Simulation summary

Crystal  Symmetry  lab value  Functional  Remark  Net magnetic moment [μB/atom]
calcite-type FeBO₃  -  -  PBEsol  in its own antiferromagnetic order  0.00
Ba3NiTa2O9  P-3m1  -  LDA  in its own antiferromagnetic order  0.00
LaFe4Sb12  Im-3  -  PBE+U  in its own antiferromagnetic order  0.00
calcite-type CoCO₃  -  -  MS2  in its own antiferromagnetic order  0.00
orthorhombic MoI₂  #64  -  B3LYP  it relaxed far from the starting structure  0.00
La5Ge3  P63/mcm  -  RPBE  -  0.00
monoclinic CuO  #15  -  vdW-DF3-opt2  -  0.00
cubic perovskite KNiF₃  -  -  rVV10  in its own antiferromagnetic order  0.00
CrCl2  Pnnm  -  optB86b-vdW  in its own antiferromagnetic order  0.00
L21 Ni₂MnSn  -  saturation moment per atom 1.01 μB (L21)  PBEsol  -  0.99
monoclinic WAl₄  #8  -  MS2  -  0.00
hexagonal Laves phase NbFe₂  -  -  PBEsol  -  0.13
orthorhombic Eu₃In₂P₄  #58  -  BEEF-vdW  -  2.33
hausmannite (Mn₃O₄)  -  saturation moment per atom 0.264 μB (body-centred tetragonal)  HSE06  in its own antiferromagnetic order  0.00
Heusler Pd2TiSn  Fm-3m  -  r2SCAN+rVV10  -  0.00
Heusler Mn2VAl  Fm-3m  saturation moment per atom 0.455 μB (L2_1)  PBE+D3  -  0.50
CdI2-type VCl2  P-3m1  -  optB86b-vdW  in its own antiferromagnetic order  0.00
chromite (FeCr₂O₄)  -  saturation moment per atom 0.1143 μB (powder)  rVV10  -  0.14
NaCl-type YbP  -  -  OFR2  -  0.00
B2 ZrCo  #221  -  AM05  -  0.00
Eu2W3O12  C2/c  -  r2SCAN+rVV10  -  0.71
Heusler Co₂MnGe  -  saturation moment per atom 1.23 μB (Heusler)  vdW-DF3-opt2  -  1.25
K3Mo10O30  C2/m  -  rev-vdW-DF2  -  0.00
A15 Nb₃Al  #223  -  revTPSS  -  0.00
AlB2-type CrB₂  -  -  vdW-DF2  in its own antiferromagnetic order  0.00
ferberite (FeWO₄)  -  -  BEEF-vdW  in its own antiferromagnetic order  0.00
Heusler Ru₂MnSi  #225  -  BEEF-vdW  in its own antiferromagnetic order  0.00
orthorhombic Gd₄GaSbS₉  #41  -  PBE+D3  -  0.00
Mn3B4  Immm  -  revTPSS  -  0.31
rutile IrO₂  -  -  BEEF-vdW  -  0.00
2-MnP₄  -  -  vdW-DF3-opt2  -  0.00
tetragonal CeB₄  #127  -  optB88-vdW  -  0.00